{"formula": "PdSeS", "sg": "Pca21, No. 29", "xc": "r2SCAN+rVV10", "formation energy [eV atom⁻¹]": -0.32}
{"formula": "CsCr(CO3)2", "sg": "R-3, No. 148", "xc": "r2SCAN+U", "formation energy [eV atom⁻¹]": -1.91}
{"formula": "SbO2F", "sg": "Cc, No. 9", "xc": "r2SCANh", "formation energy [eV atom⁻¹]": -1.71}
{"formula": "BaSr(CO3)2", "sg": "Pmn21, No. 31", "xc": "r2SCAN", "formation energy [eV atom⁻¹]": -2.45}
{"formula": "Ag3HgAsO4", "sg": "P1", "xc": "HSE06+D3", "formation energy [eV atom⁻¹]": -0.62}
{"formula": "TlNO2", "sg": "Cmc21, No. 36", "measured": "TlNO2 (cubic, Pm-3m): formation enthalpy = -142 kJ/mol (298 K)", "xc": "PBEsol", "formation energy [eV atom⁻¹]": -0.46}
{"formula": "calcium chromium nitride Ca3CrN3", "sg": "R-3, No. 148", "xc": "r2SCAN+rVV10", "formation energy [eV atom⁻¹]": -1.12}
{"formula": "technetium fluoride TcF4", "sg": "I-42m, No. 121", "xc": "r2SCAN", "formation energy [eV atom⁻¹]": -2.36}
{"formula": "K2IrF6", "sg": "P-3m1", "xc": "PBE", "formation energy [eV atom⁻¹]": -2.19}
{"formula": "SrMn2O4", "sg": "P21/m", "xc": "r2SCAN+U+rVV10", "formation energy [eV atom⁻¹]": -2.37}
{"formula": "LiTaNbO5(OH)", "sg": "P1", "xc": "r2SCAN+rVV10", "formation energy [eV atom⁻¹]": -2.66}
{"formula": "sodium iron oxide Na4FeO5", "sg": "C2/m, No. 12", "xc": "r2SCAN+U", "formation energy [eV atom⁻¹]": -1.42}
{"formula": "ThMoO4(TeO3)", "sg": "P3m1, No. 156", "xc": "r2SCAN+D4", "formation energy [eV atom⁻¹]": -2.40}
{"formula": "lithium zirconium ruthenium sulfide LiZr2RuS6", "sg": "R-3, No. 148", "xc": "r2SCAN+rVV10", "formation energy [eV atom⁻¹]": -1.38}
{"formula": "lithium holmium oxide LiHoO2", "sg": "I41/amd, No. 141", "xc": "r2SCAN", "formation energy [eV atom⁻¹]": -3.19}
{"formula": "orthorhombic perovskite KNbO3", "measured": "formation enthalpy = -1336 kJ/mol (orthorhombic perovskite, powder, 298 K, oxide melt solution calorimetry with thermochemical cycle)", "xc": "r2SCAN+rVV10", "formation energy [eV atom⁻¹]": -2.83}